According to DFT (r2SCAN), monoclinic HfV2Pd8 (C2/m, monoclinic) has a largest on-site spin moment (sphere-integrated) of 1.82 μ_B.

At the DFT (r2SCAN) level, rhombohedral Sc2VAl3 (R-3m, rhombohedral) shows a largest on-site spin moment (sphere-integrated) of 2.13 μ_B.

At the DFT (r2SCAN) level, orthorhombic Y2CoAu (Amm2, orthorhombic) shows a largest on-site spin moment (sphere-integrated) of 1.48 μ_B.

At the DFT (r2SCAN) level, HgIrF6 (R-3) shows a largest on-site spin moment (sphere-integrated) of 0.52 μ_B.

At the r2SCAN+U level, orthorhombic CuRh3O6 (Cmmm, orthorhombic) shows a largest on-site spin moment (sphere-integrated) of 0.64 μ_B.

According to r2SCAN+U, orthorhombic MnTiO3 (Cmcm, orthorhombic) has a largest on-site spin moment (sphere-integrated) of 4.00 μ_B. Experimentally, MnTiO3 (R-3) has an ordered moment of 4.529 μB (for Mn, 5 K, neutron powder diffraction).

At the DFT (r2SCAN) level, hexagonal Fe3Zn4 (P6_3/m, hexagonal) shows a largest on-site spin moment (sphere-integrated) of 2.75 μ_B.

At the DFT (r2SCAN) level, tetragonal TaV2AuN (P4/mmm, tetragonal) shows a largest on-site spin moment (sphere-integrated) of 1.41 μ_B and an energy difference E_non-AM − E_AM between the most stable non-altermagnetic and altermagnetic orders of -56 meV per magnetic atom.

According to DFT (r2SCAN), cubic NpSi3 (Pm-3m, cubic) has a largest on-site spin moment (sphere-integrated) of 3.07 μ_B.

At the r2SCAN+rVV10 level, trigonal NiGa2S4 (P-3m1, trigonal) shows a largest on-site spin moment (sphere-integrated) of 1.41 μ_B.

At the r2SCAN+rVV10 level, rhombohedral Na3PaPu3Te8 (R-3m, rhombohedral) shows a largest on-site spin moment (sphere-integrated) of 4.98 μ_B.

At the r2SCAN+rVV10 level, EuGa2Se4 (Cccm) shows a largest on-site spin moment (sphere-integrated) of 6.90 μ_B.